Computed values

BaLaMgNbO6 [R3] was studied in DFT (r2SCAN), where its mean atomic volume equals 13 Å^3/atom.

Within r2SCAN+rVV10, LiBe₂InTe₄ [I4̄2m] is found to have a mean atomic volume of 27 Å^3/atom.

KBa₁₄LaSc₁₆O₄₀ [Pm] was studied in DFT (r2SCAN), where its mean atomic volume equals 16 Å^3/atom.

IrTaO₅ [Cc] was studied in DFT (r2SCAN), where its mean atomic volume equals 11 Å^3/atom.

Within r2SCAN+rVV10, KSrSc₂Zn₈ [P6/mmm] is found to have a mean atomic volume of 21 Å^3/atom.

Sc₂TiCO₂ [P6₃/mmc] was studied in DFT (r2SCAN), where its mean atomic volume equals 11 Å^3/atom.

MgTe2 [Pnnm] was studied in r2SCAN+rVV10, where its mean atomic volume equals 30 Å^3/atom. As measured, MgTe2 (Pa-3) has a volume of 28.89 Å³/atom (diffraction).

Within DFT (r2SCAN), Ti₃VO₄ [Pm3̄n] is found to have a mean atomic volume of 11 Å^3/atom.

Zr8Ga3Ge11BiTe [Amm2] was studied in DFT (r2SCAN), where its mean atomic volume equals 19 Å^3/atom.

Within DFT (r2SCAN), NiZr₂Te₄ [P3̄m1] is found to have a mean atomic volume of 27 Å^3/atom.

Within r2SCAN+rVV10, carbon dioxide [Cmce] is found to have a mean atomic volume of 13 Å^3/atom. Experiment gives CO2 (Pa-3) a volume of 14.82 Å³/atom (150 K, diffraction).

Within DFT (r2SCAN), Li₂Al₂W₃TeO₁₆ [P2] is found to have a mean atomic volume of 10 Å^3/atom.

Mn₃Ir₂Sb₃ [Imm2] was studied in DFT (r2SCAN), where its mean atomic volume equals 20 Å^3/atom.

Within DFT (r2SCAN), Na₂Zn₃O₂Se₂ [C2/c] is found to have a mean atomic volume of 18 Å^3/atom.

ScZrFe₃Al [P6₃mc] was studied in DFT (r2SCAN), where its mean atomic volume equals 15 Å^3/atom.

zirconium(IV) selenide [P6₃mc] was studied in optB86b-vdW, where its mean atomic volume equals 26 Å^3/atom.

Sc₄N₃Br [R3̄m] was studied in DFT (r2SCAN), where its mean atomic volume equals 14 Å^3/atom.

Within DFT (r2SCAN), Lu12V8C19 [R-3m] is found to have a mean atomic volume of 12 Å^3/atom.

Zn2SnGeN4 [Pmn21] was studied in r2SCAN+rVV10, where its mean atomic volume equals 12 Å^3/atom.

Ba4SrAu2O8 [I4/mmm] was studied in DFT (r2SCAN), where its mean atomic volume equals 17 Å^3/atom.

Within HSEsol, CsPb26Se26Br [Fm-3m] is found to have a mean atomic volume of 29 Å^3/atom.

MnGe₂O₆ [Pbcn] was studied in DFT (r2SCAN), where its mean atomic volume equals 9 Å^3/atom.

Within hybrid DFT (HSE06), GeIrO₄ [Cmmm] is found to have a mean atomic volume of 10 Å^3/atom.

Sn4SbTe2 [R3m] was studied in DFT (r2SCAN), where its mean atomic volume equals 33 Å^3/atom.